Simulation summary

## Sc6O [P-31m], at 2 GPa
HSE results
theoretical Eg: 0.00 eV

## Mo2CuRh [Pmm2]
HSE results
theoretical Eg: 0.00 eV

## GaAlPBi [Pmm2]
LDA results
theoretical Eg: 0.00 eV

## BiSbSTeSe [Cm], +2% biaxial strain in the (100) plane
r2SCAN+D4 results
theoretical Eg: 0.45 eV

## CrB-type vanadium monoboride, (100) in-plane biaxial strain of +2.4%, no out-of-plane cell relaxation
LDA results
theoretical Eg: 0.00 eV
observed: unstrained VB (Cmcm): band gap 0 eV (metallic, no gap)

## Zn2VN3 [Cmc2_1]
PBEsol+DMFT results
theoretical Eg: 1.66 eV
observed: Zn2VN3 (alloy, P63mc): band gap 2.15 eV (film, optical transmittance edge)

## BeCd3SeTe3 [Pmm2]
HSE results
theoretical Eg: 1.68 eV

## V2Al3Zn3 [C222]
HSE03 results
theoretical Eg: 0.00 eV

## Ag2Rh5 [I4/mmm]
GGA-PBEsol results
theoretical Eg: 0.00 eV

## BaCoNiP2 [I-4m2]
HSE results
theoretical Eg: 0.00 eV

## TiMo2Ru [I4/mmm], at the lattice parameters of TiTa2Ru
r2SCAN+SOC results
theoretical Eg: 0.00 eV

## Bi2Te2O7 [C2/m]
BEEF-vdW results
theoretical Eg: 2.54 eV

## Li2GaScO4 [P2/m]
GGA-PBEsol results
theoretical Eg: 3.82 eV

## MgZn3O4 [Cmmm]
r2SCAN+D4 results
theoretical Eg: 1.98 eV
observed: MgZn3O4 (alloy, P63mc): band gap 3.83 eV (film, optical absorption)

## AlSb [P42/mnm]
r2SCANh results
theoretical Eg: 1.49 eV
observed: AlSb (F-43m): band gap 1.58 eV (indirect)

## Mg4HgS2Se3 [R3m]
optB88-vdW results
theoretical Eg: 0.79 eV